r2SCAN+rVV10 run on CdI2-type S2Si (P-3m1, #164) finished: energy of formation = -0.66 eV/atom; vs lab value: S2Si (Ibam): formation enthalpy = -250 kJ/mol (298 K, thermochemical tables)
r2SCAN+rVV10 run on ordered Mg0.2Hg0.8S (P3m1, #156) finished: energy of formation = -0.48 eV/atom
r2SCAN+rVV10 run on 1T-PtS2 (P-3m1) finished: energy of formation = -0.44 eV/atom; vs lab value: formation enthalpy = -26.64 kcal/mol (298 K)
r2SCAN+rVV10 run on Ag2AsPSe4 (P1, #1) finished: energy of formation = -0.06 eV/atom
r2SCAN meta-GGA run on Cu3PSe4 (I-42m, #121) finished: energy of formation = -0.20 eV/atom
r2SCAN meta-GGA run on Na2PtSe2 (Cmc2_1, #36) finished: energy of formation = -0.97 eV/atom
r2SCAN meta-GGA run on AsB3O6 (C2, #5) finished: energy of formation = -2.22 eV/atom
r2SCAN meta-GGA run on AgAsSe2 (R-3m) finished: energy of formation = -0.08 eV/atom; vs lab value: AgAsSe2 (phase not stated): formation enthalpy = -54.4 kJ/mol (298 K, EMF)